Task: estimate the r2SCAN result for a neutral Mg-site vacancy in orthorhombic Mg₂Pt₅Sb (Pbam) (32-atom cell, from the pure elements).
Answer: formation energy 2.1 eV

Task: estimate the DD-r²SCANH result for Sn substituting for Nb in tetragonal Na₂TlNbO₄ (I-42m) (1 in 4).
Answer: calculated widest gap near the Fermi level 3.296 eV, calculated gap between filled and empty levels 0.000 eV, net spin moment of the cell 1 μB and largest spin moment on one atom 0.172 μB

Task: estimate the r2SCAN result for Si substituting for Ga (site 2 of 3) in rhombohedral Ga₃Al₃B₂P₈ (R3m) (16.7% Si) (remark: doubtful).
Answer: net spin moment of the cell 0.222 μB and largest spin moment on one atom 0.026 μB

Q: What does r2SCAN give for monoclinic Ag₃Zn₃Ga₂(0 1 0) surface (C2/m) (6.8 Å film)?
A: The surface energy is 0.9 J/m2.

Q: What does MACE-MPA-0 (machine-learned potential) give for monoclinic Sr₂Pd₂Ga (C2/c)?
A: The bulk modulus is 43 GPa.

Q: What does PBEsol give for tetragonal Ru₄RhAl₅ (P4/mmm) (remark: without LO-TO splitting)?
A: The highest zone-center phonon is 373 cm-1.

When SnS2 (P63mc) is measured, the band gap is 2.22 eV (4-layer polytype, optical absorption).
Q: What does HSE06+D3 give for 4H-SnS₂?
A: The calculated widest gap near the Fermi level is 2.355 eV and the calculated gap between filled and empty levels is 2.355 eV.

Q: What does MS0 give for trigonal Cs₂TaBr₆(0001) surface (P-3m1) (18.8 Å film)?
A: The calculated band gap is 0.0 eV.